First-principles data

NaSiP (R3m) by PBE => volume 21 Å^3/atom
hexagonal trithallium phosphate (P6₃, #173) by r²SCAN+rVV10 => volume 19 Å^3/atom
hexagonal Ni₃Ga₂Ge (P6/mmm, #191) by r2SCAN => volume 14 Å^3/atom
anatase TiO2 (I41/amd) by vdW-DF3-opt2 => volume 11 Å^3/atom [expt.: volume 12.01 Å³/atom (diffraction)]
orthorhombic PdBr₂F (Immm, #71) by HSE06+D3 => volume 21 Å^3/atom
monoclinic Na₂NiRuAs₂ (P2₁/m, #11) by r2SCAN => volume 18 Å^3/atom
orthorhombic Sr₂ZnAs₂ (Pmmn, #59) by HSE06 => volume 27 Å^3/atom
cubic Na₆MgCH₄Cl₈ (F4̄3m, #216) by r2SCAN => volume 19 Å^3/atom